Calculations on Re1 S1 Se1 (P-6m2) with DFT-LDA yield a near-Fermi-level density of states (DOS, window half-width ≈ 0.2 eV) of 0.863 states/eV per atom.

With r2SCAN meta-GGA, we obtain for Ge1 Pt1 Ta1 (P4/nmm) a near-Fermi-level density of states (DOS, window half-width ≈ 0.2 eV) of 0.640 states/eV per atom.

Calculations on β-tin-type indium antimonide (+1.6% (001) biaxial strain, out-of-plane dimension fixed) with PBE+D3(BJ) yield a near-Fermi-level density of states (DOS, window half-width ≈ 0.2 eV) of 0.427 states/eV per atom, a mean Fermi velocity ⟨vF⟩ of 11.69 10⁵ m/s and an average in-plane stress (σxx + σyy)/2 (tensile > 0) of 2.159 GPa.

With GGA-PBEsol, we obtain for Au1 Sb1 Sn2 Te5 (P3m1) a near-Fermi-level density of states (DOS, window half-width ≈ 0.2 eV) of 0.526 states/eV per atom.

With optB88-vdW, we obtain for Ge2 Hf1 Si2 Ti1 (C2) a near-Fermi-level density of states (DOS, window half-width ≈ 0.2 eV) of 0.357 states/eV per atom.

With GGA-PBEsol, we obtain for Co1 Ni1 Pd2 (P3m1) a near-Fermi-level density of states (DOS, window half-width ≈ 0.2 eV) of 1.250 states/eV per atom, a mean Fermi velocity ⟨vF⟩ of 2.794 10⁵ m/s, a spin polarisation in the vicinity of the Fermi level of -69.26 % and a max. atomic spin moment ms of 1.909 μB.

With LAK, we obtain for TlGaBi2 (P4/mmm) (at 1.5 GPa) (remark: doubtful) a near-Fermi-level density of states (DOS, window half-width ≈ 0.2 eV) of 0.434 states/eV per atom.

With GGA-PBE, we obtain for Ti (Fm-3m) a near-Fermi-level density of states (DOS, window half-width ≈ 0.2 eV) of 1.724 states/eV per atom, a mean Fermi velocity ⟨vF⟩ of 3.367 10⁵ m/s and a structural energy difference ΔE relative to the bcc phase of -51.29 meV atom⁻¹.

With DFT-LDA, we obtain for Ga3 Zr1 (I4/mmm) a near-Fermi-level density of states (DOS, window half-width ≈ 0.2 eV) of 0.295 states/eV per atom and a mean Fermi velocity ⟨vF⟩ of 7.138 10⁵ m/s.

With GGA-PBE, we obtain for Mn2Fe5 (R-3m) (+1.5% uniaxial strain along [0001]) (remark: doubtful) a near-Fermi-level density of states (DOS, window half-width ≈ 0.2 eV) of 1.775 states/eV per atom, an E_strained − E_unstrained of 3.773 meV atom⁻¹ and an applied uniaxial stress (σ > 0 for tension) of 7.617 GPa.

Calculations on Ag3 Pd1 Sn4 (P2/m) with GGA-PBE yield a near-Fermi-level density of states (DOS, window half-width ≈ 0.2 eV) of 0.351 states/eV per atom.

With GGA-PBE, we obtain for Co3 Fe4 Ni1 (P4/mmm) a near-Fermi-level density of states (DOS, window half-width ≈ 0.2 eV) of 1.021 states/eV per atom, a spin polarisation in the vicinity of the Fermi level of -70.03 % and a max. atomic spin moment ms of 2.777 μB.

Calculations on Ag2 Ba1 O2 (P-3m1) with GGA-PBE (remark: doubtful) yield a near-Fermi-level density of states (DOS, window half-width ≈ 0.2 eV) of 0.047 states/eV per atom.

With GGA-PBEsol, we obtain for Hf3 N5 V2 (Immm) a near-Fermi-level density of states (DOS, window half-width ≈ 0.2 eV) of 0.592 states/eV per atom.

With PW91, we obtain for Co5 Ni2 Pt3 (P3m1) a near-Fermi-level density of states (DOS, window half-width ≈ 0.2 eV) of 0.920 states/eV per atom, a spin polarisation in the vicinity of the Fermi level of -52.55 % and a max. atomic spin moment ms of 1.871 μB.

Calculations on Au1 Mn1 (Pm-3m) (in the unit cell of NiMn) with GGA-PBE yield a near-Fermi-level density of states (DOS, window half-width ≈ 0.2 eV) of 0.943 states/eV per atom, a mean Fermi velocity ⟨vF⟩ of 3.868 10⁵ m/s, a spin polarisation in the vicinity of the Fermi level of -57.43 % and a max. atomic spin moment ms of 3.044 μB. Measurements on unstrained Au1 Mn1 (phase not stated) find an ordered moment of 4.6 μB (for Mn, neutron diffraction).

Calculations on Al3 Co1 Cu3 (Imm2) (+2.25% (100) biaxial strain, out-of-plane dimension fixed) with GGA-PBE yield a near-Fermi-level density of states (DOS, window half-width ≈ 0.2 eV) of 0.399 states/eV per atom.

With SCAN, we obtain for F1 Li2 (P-3m1) (remark: doubtful) a near-Fermi-level density of states (DOS, window half-width ≈ 0.2 eV) of 0.122 states/eV per atom.

With LAK, we obtain for Au1 Mn3 Zn4 (Cmmm) a near-Fermi-level density of states (DOS, window half-width ≈ 0.2 eV) of 0.529 states/eV per atom, a spin polarisation in the vicinity of the Fermi level of -37.60 % and a max. atomic spin moment ms of 3.720 μB.

Calculations on Hf3 N4 Ti1 (Cmmm) ((100) plane strained biaxially by -2%) with r2SCAN meta-GGA yield a near-Fermi-level density of states (DOS, window half-width ≈ 0.2 eV) of 0.337 states/eV per atom, an E_strained − E_unstrained of 16.69 meV atom⁻¹ and an average in-plane stress (σxx + σyy)/2 (tensile > 0) of -12.12 GPa.

Calculations on Cd1 Sn1 Te2 (P4mm) with DFT-LDA yield a near-Fermi-level density of states (DOS, window half-width ≈ 0.2 eV) of 0.434 states/eV per atom.

With DFT-LDA, we obtain for a sheet of HfSTe (remark: doubtful) a near-Fermi-level density of states (DOS, window half-width ≈ 0.2 eV) of 0.271 states/eV per atom.

With GGA-PBE, we obtain for Co1 Pd1 (P-6m2) a near-Fermi-level density of states (DOS, window half-width ≈ 0.2 eV) of 0.988 states/eV per atom, a mean Fermi velocity ⟨vF⟩ of 3.415 10⁵ m/s, a spin polarisation in the vicinity of the Fermi level of -73.04 % and a max. atomic spin moment ms of 1.937 μB. Measurements on Co0.5Pd0.5 (alloy, Fm-3m) find an ordered moment of 1.97 μB (for Co, magnetic diffuse neutron scattering).

With GGA-PBE, we obtain for WC-type tantalum nitride ((0001) plane strained biaxially by -3%) a near-Fermi-level density of states (DOS, window half-width ≈ 0.2 eV) of 0.029 states/eV per atom, an E_strained − E_unstrained of 52.06 meV atom⁻¹ and an average in-plane stress (σxx + σyy)/2 (tensile > 0) of -27.17 GPa.

With GGA-PBE, we obtain for Ge1 Ir2 Pd2 Si1 (P3m1) a near-Fermi-level density of states (DOS, window half-width ≈ 0.2 eV) of 0.533 states/eV per atom.

Calculations on Mo1 Ru2 Ti1 (P4/mmm) with DFT-LDA yield a near-Fermi-level density of states (DOS, window half-width ≈ 0.2 eV) of 0.783 states/eV per atom and a mean Fermi velocity ⟨vF⟩ of 4.222 10⁵ m/s.

Calculations on O6 Ru1 Sr2 Zr1 (P4/mmm) (ε_[001] = -0.5%, uniaxial) with GGA-PBEsol (remark: doubtful) yield a near-Fermi-level density of states (DOS, window half-width ≈ 0.2 eV) of 0.425 states/eV per atom, a max. atomic spin moment ms of 0.326 μB and an E_strained − E_unstrained of 0.347 meV atom⁻¹.

With DFT-LDA, we obtain for AuBi3 (Fm-3m) (remark: doubtful) a near-Fermi-level density of states (DOS, window half-width ≈ 0.2 eV) of 0.663 states/eV per atom and a mean Fermi velocity ⟨vF⟩ of 7.446 10⁵ m/s.

Calculations on ZrPtSSe3 (P3m1) with LDA+SOC yield a near-Fermi-level density of states (DOS, window half-width ≈ 0.2 eV) of 0.209 states/eV per atom.

With BLYP, we obtain for Ga3 Lu1 (Pm-3m) (uniaxial strain ∥ [111]: +4.5%, transverse dimensions constant) a near-Fermi-level density of states (DOS, window half-width ≈ 0.2 eV) of 0.401 states/eV per atom, a mean Fermi velocity ⟨vF⟩ of 7.469 10⁵ m/s, an E_strained − E_unstrained of 10.76 meV atom⁻¹ and an applied uniaxial stress (σ > 0 for tension) of 3.183 GPa.

Calculations on Co1 Mg1 O2 (R-3m) with GGA-PBE yield a near-Fermi-level density of states (DOS, window half-width ≈ 0.2 eV) of 0.647 states/eV per atom, a mean Fermi velocity ⟨vF⟩ of 1.293 10⁵ m/s, a spin polarisation in the vicinity of the Fermi level of -100 % and a max. atomic spin moment ms of 2.546 μB.

Calculations on Mo1 Si4 W1 (C2/m) with DFT-LDA yield a near-Fermi-level density of states (DOS, window half-width ≈ 0.2 eV) of 0.084 states/eV per atom.